Crystal & Symmetry & Case & Method & Remark & Result & expt. \\
\hline
H4NF & P-43m & +1.5% shear strain between [110] and [001] & SevenNet-0 (machine-learned potential) & without LO-TO splitting & highest-frequency Γ mode without LO–TO splitting 3056 1/cm & unstrained H4NF (P63mc): highest zone-centre phonon 2876 cm⁻¹ (powder, Raman spectroscopy) \\
ScAlN2 & P3m1, No. 156 & - & PBEsol & - & volume 12 Å3/atom & - \\
Y2Ni2Te & P-6m2, No. 187 & +2% equibiaxial strain in (0001), other strain components zero & r²SCAN & - & density of states within about 0.2 eV of the Fermi energy 1.069 states/eV per atom; strain energy 9.427 meV atom⁻¹; average in-plane stress (σxx + σyy)/2 (tensile > 0) 3.339 GPa & - \\
La2CF2 & P-3m1, No. 164 & - & rMGGAC & - & conduction-band effective mass 0.68 m₀ & - \\
MgPt5 & Cmmm, No. 65 & - & PBEsol & - & B0 235 GPa & - \\
SrAlSi & Cmcm, No. 63 & - & HISS & - & density of states within about 0.2 eV of the Fermi energy 0.354 states/eV per atom & - \\
BaAu2BAs & I4mm, No. 107 & constrained to the BaIr2BAs lattice & r²SCAN & - & c-axis resistivity–mean free path product 21.65 10⁻¹⁶ Ω m² & - \\
Hf6Mo3TlIn2 & Cmmm, No. 65 & - & HSE03 & - & calculated band gap Eg 0.0 eV & - \\
beta-Cu2HgI4 & I-42m, No. 121 & ε_[001] = +1.5%, uniaxial & HSE06 & - & volume 35 Å3/atom & unstrained Cu2HgI4 (I-42m): volume 32.45 Å³/atom (diffraction) \\
SrLaAuGa & F-43m, No. 216 & - & r²SCAN & without LO-TO splitting & highest-frequency Γ mode without LO–TO splitting 131 1/cm & - \\
YGaOSe2 & P4/nmm, No. 129 & - & r²SCAN & without LO-TO splitting & highest-frequency Γ mode without LO–TO splitting 512 1/cm & - \\
CaPbMo2O8 & I-4, No. 82 & - & PBEsol & - & volume 14 Å3/atom & - \\
BaBi2O4 & C2/m, No. 12 & +2.4% equibiaxial strain in (100), other strain components zero & RS-DDH & - & calculated direct band gap 4.324 eV & - \\
CaGeBr4 & C2/m, No. 12 & constrained to the CaGeCl4 lattice & rVV10 & without LO-TO splitting & highest-frequency Γ mode without LO–TO splitting 252 1/cm & - \\
Ni2Cu2InSn & I4mm, No. 107 & - & PBEsol & - & frequency of the lowest Γ-point optical mode (negative values denote imaginary frequencies) 92.54 1/cm & - \\
TaTi2AlB8 & P6/mmm, No. 191 & - & PBEsol & - & formation energy from the elements -0.8 eV atom⁻¹ & - \\
chalcopyrite AgGaS2 & - & +1.5% axial strain along [001] at fixed cross-section & WC & - & calculated direct band gap 0.968 eV & unstrained AgGaS2 (I-42d): band gap 2.75 eV (298 K) \\
Ba3Ca3Sr2Ta4O18 & P-6, No. 174 & - & r²SCAN & - & density ρ 6.064 g/cm^3; mean nearest-neighbour distance 2.097 Å; lattice parameter a 5.875 Å; lattice parameter c 15.75 Å; mean interatomic distance between barium and its 6 nearest neighbouring atoms 2.750 Å; mean interatomic distance between calcium and its 6 nearest neighbouring atoms 2.511 Å & - \\
In3AlNSb3 & Amm2 & - & PET-MAD-S 1.6 (machine-learned potential) & - & B0 53 GPa & - \\
KAuC2 & P4_2/mmc, No. 131 & +2.4% equibiaxial strain in (001), other strain components zero & r²SCAN & - & mean nearest-neighbour distance 1.949 Å; distance from carbon to the closest atom in its first coordination shell 1.249 Å; maximum first-shell C–neighbour separation r_max 1.249 Å & - \\
Pb2CdSn3Se6 & C2/m, No. 12 & - & HSE06 & - & calculated band gap Eg 0.8 eV & - \\
CdHgZn2Se4 & P3m1, No. 156 & 6 GPa & HSE06 & - & calculated direct band gap 1.261 eV & - \\
La4PAsBiSb & P2/m, No. 10 & - & MACE-MPA-0 (machine-learned potential) & - & B0 55 GPa & - \\
Cd3SnS4 & P4/mmm, No. 123 & constrained to the Pb3SnS4 lattice & HISS & - & density of states within about 0.2 eV of the Fermi energy 0.041 states/eV per atom & - \\
ZrTiMoPd & F-43m, No. 216 & - & MS-PBEl & - & formation energy from the elements -0.4 eV atom⁻¹ & - \\
ScAg5 & F-43m, No. 216 & - & SevenNet-0 (machine-learned potential) & - & longitudinal wave velocity of the polycrystalline aggregate 3.752 km s⁻¹; transverse sound velocity vt of the polycrystalline aggregate 1.582 km s⁻¹; Debye temperature ΘD from the average sound velocity 198.5 K & - \\
Sb2S3 & P2_1/c, No. 14 & -0.8% (010) biaxial strain & r²SCAN+D3(BJ) & - & frequency of the lowest Γ-point optical mode (negative values denote imaginary frequencies) 28.72 1/cm & - \\
Cr3Al & Pm-3n & - & MACE-MPA-0 (machine-learned potential) & - & frequency of the lowest Γ-point optical mode (negative values denote imaginary frequencies) 166.0 1/cm & - \\
Au2AlGaS4 & I-4 & on the lattice of Ag2AlGaS4 & r²SCAN & - & frequency of the lowest Γ-point optical mode (negative values denote imaginary frequencies) -53.27 1/cm & - \\
TiIrRhPb & I-4m2, No. 119 & - & PET-OMat-S (machine-learned potential) & - & Hill shear modulus 56.38 GPa; E_Hill 152.7 GPa; C11 216.5 GPa; C12 151.8 GPa; C13 142.0 GPa; C33 266.7 GPa & - \\
In2N & I4_1/amd, No. 141 & - & r²SCAN & - & density ρ 7.624 g/cm^3; mean nearest-neighbour distance 2.241 Å; lattice parameter a 4.982 Å; lattice parameter c 8.551 Å; In-site bond length averaged over the 3 nearest neighbours 2.409 Å & - \\
BaSiTeO6 & P-6c2 & - & evGW0@r²SCAN & - & calculated direct band gap 6.857 eV & - \\